formula & symmetry & case & lab value & theory & heat of formation [eV per atom] \\
\hline
Rh$_{13}$Mn$_3$Er$_4$B$_4$ & No. 38 & - & - & r²SCAN & -0.6 \\
NiCa$_4$O$_5$ & No. 31 & - & - & r2SCAN+U & -2.8 \\
TaBiSe$_4$ & No. 2 & - & - & r2SCAN+rVV10 & -0.6 \\
Zr3Ti2Fe2Pd4Sn5 & P42/nmc & - & - & GGA-PBEsol & -0.6 \\
ZrHfMg$_2$O$_6$ & No. 146 & - & - & r²SCAN & -3.4 \\
AlNi$_2$BiO$_6$ & No. 165 & - & - & r2SCAN+U+rVV10 & -1.7 \\
MgBa$_3$O$_4$ & No. 187 & - & - & r²SCAN & -2.6 \\
Sn$_3$Mg$_5$Ge$_2$P$_{10}$ & No. 82 & - & - & r²SCAN & -0.4 \\
InAlO & P21/c & - & - & r²SCAN & -1.7 \\
InTiF4 & Pnma & - & - & r2SCAN+U & -3.1 \\
Sn$_2$InCa$_2$ & No. 128 & - & - & r²SCAN & -0.6 \\
CaAg4MgO4 & P-1 & - & - & r²SCAN & -1.3 \\
In$_2$Sr$_3$N$_4$ & No. 12 & spin-unpolarized & - & r²SCAN & -0.6 \\
Cu$_3$Ru$_2$ & No. 10 & - & - & r²SCAN & 0.0 \\
Ga$_2$MgGeO$_6$ & No. 14 & - & - & r²SCAN & -2.2 \\
Ti$_2$Co$_3$YN$_4$ & No. 12 & - & - & r²SCAN & -1.1 \\
Ag$_4$Ba$_2$O$_3$ & No. 63 & - & - & r²SCAN & -1.3 \\
BiP$_2$O$_6$F & No. 2 & - & - & r2SCAN+rVV10 & -2.3 \\
ZnPdIrRuNiY & No. 8 & - & - & r²SCAN & -0.5 \\
AlLiCl$_4$ & No. 82 & - & - & r²SCAN & -1.9 \\
NbGe$_2$ & No. 70 & spin-unpolarized & NbGe2 (P6222): formation enthalpy = -20.8 kcal/mol, or -0.301 eV/atom (298 K) & r²SCAN & -0.3 \\
GaScN$_2$ & No. 10 & - & - & r²SCAN & -1.1 \\
MoSc$_3$N$_4$ & No. 5 & - & - & r²SCAN & -1.8 \\
ZrScCoO$_5$ & No. 99 & - & - & r2SCAN+U & -2.8 \\
Mn5AgGe4 & P4/nmm & - & - & r²SCAN & 0.0 \\
SrB$_4$O$_7$ & No. 62 & - & SrB4O7 (orthorhombic, Pmn21): formation enthalpy = -3332.6 kJ/mol (298 K) & HSE & -2.7 \\
Ni$_8$Co$_8$Li$_{13}$H$_{15}$ & No. 139 & - & - & r²SCAN & -0.2 \\
Al$_3$MnTh$_2$ & No. 194 & - & - & r²SCAN & -0.4 \\
SiB$_2$O$_5$ & No. 4 & - & - & r2SCAN+rVV10 & -2.7 \\
NiFe2O4 & Ima2 & - & NiFe2O4 (alloy, Fd-3m): formation enthalpy = -1071 kJ/mol (298.15 K, assessed experimental thermochemistry) & r2SCAN+U & -1.5 \\
BiY$_2$O$_5$ & No. 14 & spin-unpolarized & - & r2SCAN+rVV10 & -2.9 \\
Ni$_3$NbSe$_5$ & No. 11 & - & - & r2SCAN+rVV10 & -0.5 \\